With EAM (force field), we obtain for Fe$_{2}$Pt$_{2}$Al [C2/m] a G$_{VRH}$ of 49.77 GPa, a Young's modulus (Voigt–Reuss–Hill average) of 137.0 GPa, a Poisson's ratio (Voigt–Reuss–Hill average) of 0.376, a polycrystalline longitudinal sound velocity of 4.362 km/s, a transverse acoustic velocity v$_{T}$ in polycrystalline form of 1.943 km/s and a Θ$_{D}$ (elastic) of 275.3 K.

Calculations on Ti$_{4}$Ag [I4/mmm] with EAM (force field) yield a G$_{VRH}$ of 31.56 GPa, a Young's modulus (Voigt–Reuss–Hill average) of 85.49 GPa, a second-order elastic constant C$_{11}$ of 158.9 GPa, a second-order elastic constant C$_{12}$ of 47.91 GPa, a second-order elastic constant C$_{13}$ of 86.54 GPa and a second-order elastic constant C$_{33}$ of 120.0 GPa.

Calculations on γ-MgAgSb with PET-OMAD-S (machine-learned potential) yield a G$_{VRH}$ of 15.12 GPa, a Young's modulus (Voigt–Reuss–Hill average) of 41.95 GPa, a second-order elastic constant C$_{11}$ of 69.08 GPa, a second-order elastic constant C$_{12}$ of 58.22 GPa, a second-order elastic constant C$_{44}$ of 29.11 GPa and a Poisson's ratio (Voigt–Reuss–Hill average) of 0.387. Measurements on MgAgSb (I-4c2) find a Young's modulus of 55 GPa (polycrystal, nanostructure, indentation).

With PET-OMat-S (machine-learned potential), we obtain for CoPdGe$_{4}$ [R$\bar{3}$m] (remark: doubtful: it relaxed to a cell whose proportions differ from the given one's by over 8%) a G$_{VRH}$ of 31.89 GPa, a Young's modulus (Voigt–Reuss–Hill average) of 86.77 GPa, a second-order elastic constant C$_{11}$ of 147.9 GPa, a second-order elastic constant C$_{12}$ of 91.13 GPa, a second-order elastic constant C$_{13}$ of 81.04 GPa and a second-order elastic constant C$_{33}$ of 133.1 GPa.

Calculations on BeZn$_{3}$Se$_{2}$STe [Cm] with PET-MAD-S 1.6 (machine-learned potential) yield a G$_{VRH}$ of 33.53 GPa, a Young's modulus (Voigt–Reuss–Hill average) of 85.31 GPa, a Poisson's ratio (Voigt–Reuss–Hill average) of 0.272, a polycrystalline longitudinal sound velocity of 4.640 km/s, a transverse acoustic velocity v$_{T}$ in polycrystalline form of 2.596 km/s and a Θ$_{D}$ (elastic) of 307.9 K.

Calculations on NbWV$_{4}$ [F$\bar{4}$3m] with MACE-MPA-0 (machine-learned potential) yield a G$_{VRH}$ of 95.81 GPa, a Young's modulus (Voigt–Reuss–Hill average) of 250.2 GPa, a second-order elastic constant C$_{11}$ of 325.6 GPa, a second-order elastic constant C$_{12}$ of 158.8 GPa, a second-order elastic constant C$_{44}$ of 105.1 GPa and a Poisson's ratio (Voigt–Reuss–Hill average) of 0.305.

Calculations on InGaSe3 [Cmc21] with PET-OMat-S+D3(BJ) (machine-learned potential) yield a G$_{VRH}$ of 13.36 GPa, a Young's modulus (Voigt–Reuss–Hill average) of 35.39 GPa and a Poisson's ratio (Voigt–Reuss–Hill average) of 0.325.

Calculations on Hf$_{2}$CrN [P6$_{3}$/mmc] with MACE-MPA-0 (machine-learned potential) (remark: not the ground state) yield a G$_{VRH}$ of 56.08 GPa, a Young's modulus (Voigt–Reuss–Hill average) of 146.8 GPa, a second-order elastic constant C$_{11}$ of 271.6 GPa, a second-order elastic constant C$_{12}$ of 120.9 GPa, a second-order elastic constant C$_{13}$ of 61.30 GPa and a second-order elastic constant C$_{33}$ of 174.1 GPa.

Calculations on RuAl$_{5}$ [P4/mmm] with MACE-MPA-0 (machine-learned potential) yield a G$_{VRH}$ of 36.22 GPa, a Young's modulus (Voigt–Reuss–Hill average) of 96.94 GPa, a second-order elastic constant C$_{11}$ of 184.1 GPa, a second-order elastic constant C$_{12}$ of 66.26 GPa, a second-order elastic constant C$_{13}$ of 82.47 GPa and a second-order elastic constant C$_{33}$ of 102.3 GPa.

With DFT-PBEsol, we obtain for Mg$_{4}$PtCu [I422] a G$_{VRH}$ of 29.68 GPa, a Young's modulus (Voigt–Reuss–Hill average) of 78.26 GPa, a second-order elastic constant C$_{11}$ of 95.66 GPa, a second-order elastic constant C$_{12}$ of 75.21 GPa, a second-order elastic constant C$_{13}$ of 41.52 GPa and a second-order elastic constant C$_{33}$ of 139.4 GPa.

With SevenNet-l3i5 (machine-learned potential), we obtain for Pb2ZnS3 [C2/m] a G$_{VRH}$ of 15.27 GPa, a Young's modulus (Voigt–Reuss–Hill average) of 39.78 GPa, a Poisson's ratio (Voigt–Reuss–Hill average) of 0.303, a polycrystalline longitudinal sound velocity of 2.887 km/s, a transverse acoustic velocity v$_{T}$ in polycrystalline form of 1.536 km/s and a Θ$_{D}$ (elastic) of 175.6 K.

Calculations on Cu2HgSnSSe3 [Cm] with PET-MAD-S 1.6 (machine-learned potential) yield a G$_{VRH}$ of 21.11 GPa, a Young's modulus (Voigt–Reuss–Hill average) of 56.63 GPa, a frequency of the highest optical mode at Γ in the computed cell of 297.7 cm-1, a Poisson's ratio (Voigt–Reuss–Hill average) of 0.342, a polycrystalline longitudinal sound velocity of 3.752 km/s and a transverse acoustic velocity v$_{T}$ in polycrystalline form of 1.841 km/s.

Calculations on HgZnSe2 [P3m1] with PET-OMAD-S (machine-learned potential) yield a G$_{VRH}$ of 18.94 GPa, a Young's modulus (Voigt–Reuss–Hill average) of 50.94 GPa, a second-order elastic constant C$_{11}$ of 76.31 GPa, a second-order elastic constant C$_{12}$ of 42.81 GPa, a second-order elastic constant C$_{13}$ of 38.81 GPa and a second-order elastic constant C$_{33}$ of 102.4 GPa.

Calculations on ZnCN2 [R-3m] with r2SCAN+rVV10 yield a G$_{VRH}$ of 31.20 GPa, a Young's modulus (Voigt–Reuss–Hill average) of 86.63 GPa, a frequency of the highest optical mode at Γ in the computed cell of 2076 cm-1 and a Poisson's ratio (Voigt–Reuss–Hill average) of 0.388.

Calculations on ordered Hg$_{0.5}$Zn$_{0.5}$S [Pmn2$_{1}$] with PET-OMAD-S (machine-learned potential) yield a G$_{VRH}$ of 23.09 GPa, a Young's modulus (Voigt–Reuss–Hill average) of 62.00 GPa, a Poisson's ratio (Voigt–Reuss–Hill average) of 0.343, a polycrystalline longitudinal sound velocity of 3.934 km/s, a transverse acoustic velocity v$_{T}$ in polycrystalline form of 1.924 km/s and a Θ$_{D}$ (elastic) of 229.7 K.

Calculations on NbMn4Mg [F-43m] with MACE-MPA-0 (machine-learned potential) yield a G$_{VRH}$ of 58.29 GPa, a Young's modulus (Voigt–Reuss–Hill average) of 154.4 GPa, a second-order elastic constant C$_{11}$ of 212.4 GPa, a second-order elastic constant C$_{12}$ of 113.3 GPa, a second-order elastic constant C$_{44}$ of 64.97 GPa and a Poisson's ratio (Voigt–Reuss–Hill average) of 0.324.